Simulation summary

Crystal	Space group	System	Functional	Remark	Result	expt.
KInSe2	P-4m2	-	optB88-vdW	-	electron effective mass m* 0.19 m_e	-
Ga4PAs3	Pmm2, No. 25	-	GGA-PBEsol	-	volume per atom 22 Å3/atom	-
TiO2	P3_121, No. 152	uniaxial strain ∥ [0001]: -0.5%	WC	-	energy relative to the unstrained structure -0.155 meV/atom; uniaxial stress σ (positive in tension) -0.131 GPa	-
Pd2Au	Cmcm, No. 63	pressurized to 8 GPa	GGA-PBEsol	-	density of states N(E) averaged over approximately E_F ± 0.2 eV 1.207 states/eV per atom	-
HfTaMoC3	P-3m1	at 15 GPa	LDA	-	density of states N(E) averaged over approximately E_F ± 0.4 eV 0.338 states/eV per atom	-
Mn4Se3Te	-	2D form, uniaxial Δa/a_0 = +0.75%, with a the shortest lattice vector	SevenNet-0 (machine-learned potential)	-	energy relative to the unstrained structure 0.208 meV/atom; σ_2D (uniaxial, tensile positive) 0.277 N/m	-
In3GaSe3S	P3m1, No. 156	-	PET-MAD-S 1.6+D3(BJ) (machine-learned potential)	-	formation enthalpy -0.7 eV/atom	-
YScSi2O7	C2	-	GGA-PBEsol	-	lattice parameter a 6.680 Å; length of lattice vector b 8.656 Å; length of lattice vector c 4.683 Å; ρ 3.781 g/cm^3; average nearest-neighbor distance 1.726 Å; β (conventional cell) 101.6 °	-
cryolite-type Na3ScCl6	-	biaxially strained by -0.8% in the (001) plane	GGA-PBE	-	lattice parameter a 6.731 Å; length of lattice vector b 7.149 Å; length of lattice vector c 12.19 Å; ρ 2.223 g/cm^3; average nearest-neighbor distance 2.593 Å; minimum distance from Cl to its nearest neighbors 2.485 Å	-
Nb2AsP	P1	-	GGA-PBEsol	-	formation enthalpy -0.9 eV/atom	-
rock-salt TiN	-	-	LDA (VWN)	-	density of states N(E) averaged over approximately E_F ± 0.2 eV 0.404 states/eV per atom; mean Fermi speed 7.291 10⁵ m/s	-
InGaAlAs3	P3m1, No. 156	-	GGA-PBEsol	-	bulk modulus 64 GPa	-
TiSnSe4	-	sheet	LDA	-	density of states N(E) averaged over approximately E_F ± 0.2 eV 0.211 states/eV per atom	-
antiperovskite La3PbC	-	-	GGA-PBE	-	isotropically averaged Drude plasma energy 2.784 eV; directionally averaged resistivity–mean free path product 25.89 10⁻¹⁶ Ω m²; VRH Poisson's ratio 0.227; longitudinal wave speed c_L in a polycrystal 3.936 km s⁻¹; aggregate shear-wave velocity V_S 2.340 km s⁻¹; Debye temperature from elastic constants 251.6 K	-
BaSrW2O8	I-4, No. 82	-	GGA-PBEsol	without LO-TO splitting	maximum zone-center phonon frequency (no LO-TO splitting) 918 cm^-1	-
Zr2Pt3S2Se8	P-3m1, No. 164	uniaxial strain ∥ [11-20]: +1.2%	PBE+D3(BJ)	-	density of states N(E) averaged over approximately E_F ± 0.4 eV 0.194 states/eV per atom; energy relative to the unstrained structure 1.124 meV/atom; uniaxial stress σ (positive in tension) 1.415 GPa	-
GeSiP2Cl2	Pmm2, No. 25	-	r2SCAN+D3(BJ)	-	ρ 2.740 g/cm^3; average nearest-neighbor distance 2.250 Å; lattice parameter a 3.525 Å; length of lattice vector b 3.567 Å; length of lattice vector c 11.26 Å; mean P-site bond distance (CN = 2) 2.182 Å	-
YScGa2O6	R3, No. 146	-	GGA-PBEsol	-	volume per atom 11 Å3/atom	-
HfZr4O10	I4/m, No. 87	biaxially strained by +1.5% in the (100) plane	r²SCAN	-	volume per atom 11 Å3/atom	-
BaVS3	P63/mmc	-	GGA-PBE	-	density of states N(E) averaged over approximately E_F ± 0.2 eV 0.699 states/eV per atom; spin polarization near the Fermi level 81.25 %; maximum spin magnetic moment on a single atom 0.980 μB	-
CaMgO2	Imma, No. 74	-	GGA-PBE	-	calculated E_gap 3.5 eV	-
Li2CuBi	Fm-3m, No. 225	pressurized to 4 GPa	r2SCAN+D3(BJ)	-	density of states N(E) averaged over approximately E_F ± 0.2 eV 0.292 states/eV per atom; mean Fermi speed 7.642 10⁵ m/s	-
ZrTiO4	Cmmm, No. 65	biaxially strained by -1.6% in the (100) plane	PET-OMAD-S (machine-learned potential)	without LO-TO splitting	maximum zone-center phonon frequency (no LO-TO splitting) 802 cm^-1	unstrained ZrTiO4 (zirconium titanate, Zr/Ti disordered, Pbcn): highest zone-centre phonon 790 cm⁻¹ (powder, Raman spectroscopy)
α-Al2O3	-	-	RPBE	-	volume per atom 9 Å3/atom	volume 8.48 Å³/atom (diffraction)